Simulation summary

Task: estimate the r2SCAN+rVV10 result for Li5Sb4 (Immm).
Answer: E_f -0.49 eV atom⁻¹

Task: estimate the r2SCAN meta-GGA result for MgHfIr2 (P4/mmm).
Answer: E_f -0.87 eV atom⁻¹

Task: estimate the HSE06+D3 result for K2H(NH2) (Cm).
Answer: E_f -0.38 eV atom⁻¹

Task: estimate the r2SCAN+U result for Li3FeF6 (R3).
Answer: E_f -2.97 eV atom⁻¹

Q: What does DFT (PBE) give for Th2Pt2Te (I4/mmm)?
A: The E_f is -1.04 eV atom⁻¹.

Task: estimate the DFT (PBEsol) result for DyGeBO5 (P3_1).
Answer: E_f -2.61 eV atom⁻¹

Task: estimate the r2SCAN meta-GGA result for Re2C (P6_3/mmc).
Answer: E_f -0.09 eV atom⁻¹

In the lab, Hf2Si (I4/mcm) shows a formation enthalpy of -190 kJ/mol (298 K).
Task: estimate the r2SCAN meta-GGA result for Hf2Si (I4/mcm).
Answer: E_f -0.79 eV atom⁻¹

Task: estimate the r2SCAN meta-GGA result for Li2IrCu (Pmmm).
Answer: E_f -0.09 eV atom⁻¹

Q: What does r2SCAN+D4 give for ScTeI (P21/m)?
A: The E_f is -1.43 eV atom⁻¹.

Q: What does r2SCAN+D4 give for Hg2AsCl (Pmma)?
A: The E_f is -0.37 eV atom⁻¹.

Q: What does r2SCAN meta-GGA give for NaTaO2 (P-6m2)?
A: The E_f is -2.43 eV atom⁻¹.

In the lab, ErPO4 (I41/amd) shows a formation enthalpy of -1985 kJ/mol (powder, 298 K, oxide-melt drop solution calorimetry).
Task: estimate the r2SCAN meta-GGA result for ErPO4 (Cmcm).
Answer: E_f -3.22 eV atom⁻¹

Q: What does r2SCAN+rVV10 give for Ca3NH (P3m1)?
A: The E_f is -0.71 eV atom⁻¹.

Q: What does r2SCAN meta-GGA give for LiSn3 (Cmce)?
A: The E_f is -0.05 eV atom⁻¹.

Task: estimate the r2SCAN+rVV10 result for K2OsONI5 (Pnma).
Answer: E_f -0.79 eV atom⁻¹

Q: What does r2SCAN meta-GGA give for half-Heusler HfPtGe?
A: The E_f is -1.07 eV atom⁻¹.

Q: What does r2SCAN meta-GGA give for Mg5In (R32)?
A: The E_f is -0.06 eV atom⁻¹.

Task: estimate the r2SCAN+rVV10 result for Y2HgZn3 (P6/mmm).
Answer: E_f -0.48 eV atom⁻¹

Task: estimate the r2SCAN+rVV10 result for RaHgO2 (R-3m).
Answer: E_f -1.70 eV atom⁻¹

Q: What does r2SCAN meta-GGA give for Sr2(C2HO4)2(C2O4)·2H2O (P2_1/c)?
A: The E_f is -1.53 eV atom⁻¹.

Task: estimate the r2SCAN meta-GGA result for Ti3PdO (Pm-3m).
Answer: E_f -1.39 eV atom⁻¹

Q: What does r2SCAN meta-GGA give for Ti3Au2C2 (R-3m)?
A: The E_f is -0.78 eV atom⁻¹.

Task: estimate the r2SCAN meta-GGA result for Hg6Nb6O19Se2 (I4_1/amd).
Answer: E_f -1.98 eV atom⁻¹

Task: estimate the r2SCAN+rVV10 result for InSeBr (Pmn2_1).
Answer: E_f -0.79 eV atom⁻¹

Task: estimate the r2SCAN meta-GGA result for Ac2MgAuO6 (C2/m).
Answer: E_f -2.46 eV atom⁻¹

Q: What does r2SCAN meta-GGA give for Sr5Sn3 (I4/mcm)?
A: The E_f is -0.76 eV atom⁻¹.

Task: estimate the r2SCAN meta-GGA result for HfAuAl (P-62m).
Answer: E_f -0.63 eV atom⁻¹

When RbBF4 (Pnma) is measured, the formation enthalpy is -1880 kJ/mol, or -3.247 eV/atom.
Task: estimate the r2SCAN meta-GGA result for RbBF4 (R3m).
Answer: E_f -3.21 eV atom⁻¹

Task: estimate the optB86b-vdW result for AlSiTe3 (P-31m).
Answer: E_f -0.26 eV atom⁻¹

Task: estimate the r2SCAN meta-GGA result for YIrAl (Pnma).
Answer: E_f -1.01 eV atom⁻¹

Q: What does r2SCAN meta-GGA give for Hg2Nb2O6Se (I-42d)?
A: The E_f is -1.94 eV atom⁻¹.